Computed values

Task: estimate the PET-MAD-S 1.6 (machine-learned potential) result for BeZnSeTe (P3m1).
Answer: volume 22.9 Å³/atom

Q: What does DFT (PBEsol) give for orthorhombic ZnSb (-2% strain applied along the [100] axis)?
A: The volume is 23.5 Å³/atom.
Measurements on unstrained ZnSb (Pbca) find a volume of 24.41 Å³/atom (diffraction).

Task: estimate the DFT (PBE) result for ordered CsGeCl1.5Br1.5 (#115) (at a pressure of 2 GPa).
Answer: volume 30.8 Å³/atom

Task: estimate the MACE-MPA-0 (machine-learned potential) result for LiAlNb2O6 (lithium aluminum niobium oxide) (#25) (at a pressure of 6 GPa).
Answer: volume 11.5 Å³/atom